{"compound": "rock salt barium selenide", "method": "r²SCAN", "calculated band gap [eV]": 2.39, "experimental value": "band gap 3.58 eV"}
{"compound": "Bi2SiO5", "space_group": "C2", "system": "no spin", "method": "r²SCAN", "cell volume per atom [Å³ per atom]": 14.0}
{"compound": "titanium oxybromide", "space_group": "No. 59", "method": "r2SCAN+rVV10", "density [g/cm3]": 4.28, "energy of cohesion [eV per atom]": 5.50, "experimental value": "density 4.22 g/cm³ (293 K, pycnometry)"}
{"compound": "chalcopyrite AgGaSe2", "space_group": "I-42d", "method": "HSE06", "calculated band gap [eV]": 1.44, "experimental value": "band gap 1.83 eV"}
{"compound": "MnAsO4·H2O", "space_group": "No. 15", "method": "r²SCAN", "cell volume per atom [Å³ per atom]": 10.7, "experimental value": "volume 9.94 Å³/atom (4 K, diffraction)"}
{"compound": "MoPr2O6", "space_group": "No. 142", "system": "temperature: 1600", "method": "PET-OMat, by classical dynamics at 300 K", "linear CTE at 300 K (MD, universal potential) [×10⁻⁶ K⁻¹]": 13.6}
{"compound": "OsCrSr2O5", "space_group": "No. 107", "method": "r²SCAN", "density [g/cm3]": 7.00, "formation energy with respect to competing phases [meV atom⁻¹]": 260, "energy of cohesion [eV per atom]": 5.45, "DOS at EF [per eV per atom]": 0.02}
{"compound": "CsCoO2", "space_group": "Cmce", "method": "r2SCAN+U", "cell volume per atom [Å³ per atom]": 19.3}
{"compound": "tin", "space_group": "No. 10", "method": "r²SCAN", "density [g/cm3]": 5.34, "formation energy with respect to competing phases [meV atom⁻¹]": 72, "energy of cohesion [eV per atom]": 3.19, "DOS at EF [per eV per atom]": 0.01, "experimental value": "Sn (I41/amd): cohesive energy 3.12 eV per atom (heats of formation); Sn (white, tetragonal, I41/amd): density 7.31 g/cm³ (298 K)"}
{"compound": "LuOs2", "space_group": "P63/mmc", "method": "r²SCAN", "calculated band gap [eV]": 0.00, "experimental value": "band gap 0 eV (a metal, no gap)"}
{"compound": "PtOsHf2Sb2", "space_group": "No. 122", "method": "rev-vdW-DF2", "calculated band gap [eV]": 0.66}
{"compound": "β-TiCl3", "space_group": "P63/mcm", "method": "HSE06+D3", "maximum local magnetic moment [μ_B]": 0.69, "magnetization [T]": 0.00}
{"compound": "PuSeI", "space_group": "Pmmn", "method": "r2SCAN+rVV10", "density [g/cm3]": 6.72, "formation energy with respect to competing phases [meV atom⁻¹]": 42, "energy of cohesion [eV per atom]": 4.28}
{"compound": "BiAg2O3", "space_group": "No. 34", "method": "r²SCAN", "ΔHf [eV per atom]": -0.64}
{"compound": "Ca2NbNi3Sb3", "space_group": "Imm2", "method": "PBE", "cell volume per atom [Å³ per atom]": 20.6}
{"compound": "Ta2ScN3", "space_group": "No. 194", "method": "r²SCAN", "ΔHf [eV per atom]": -1.69}